[r2SCAN] Zn2Au4Cu3 (C2/m): volume = 14.7 Å³/atom
[r2SCAN+rVV10] C18H14N2O2S2 (P2_1/c): volume = 9.6 Å³/atom; vs observed: volume = 10.31 Å³/atom (296 K, diffraction)
[r2SCAN] NaLiZnF4 (Cmcm): volume = 12.4 Å³/atom
[r2SCAN+rVV10] PuCeH2Br4 (P-6m2): volume = 24.0 Å³/atom
[r2SCAN] AuZn2 (I4/mmm): volume = 15.3 Å³/atom
[r2SCAN+U] NiCuKF6 (Ima2): volume = 14.4 Å³/atom
[r2SCAN+rVV10] La3GeBi (Cmcm): volume = 33.0 Å³/atom
[r2SCAN+rVV10] CdK2Br3Cl (Immm): volume = 32.6 Å³/atom
[r2SCAN+rVV10] Pu2InCl6 (P-31m): volume = 32.6 Å³/atom
[r2SCAN] Sn4IrRuCa2 (Amm2): volume = 22.3 Å³/atom
[r2SCAN] Cu3Pd2La3 (Cmcm): volume = 22.6 Å³/atom
[r2SCAN] Sc3PtAu2In3 (P-62m): volume = 20.1 Å³/atom
[r2SCAN] Ga3In3AuGe2 (P-62m): volume = 20.8 Å³/atom
[r2SCAN] V4ScSi3 (Amm2): volume = 14.3 Å³/atom
[r2SCAN+rVV10] C18H6F10 (P-1): volume = 10.6 Å³/atom; vs observed: volume = 11.31 Å³/atom (183 K, diffraction)
[r2SCAN] Cs2PtC4N4Cl2 (C2/c): volume = 23.3 Å³/atom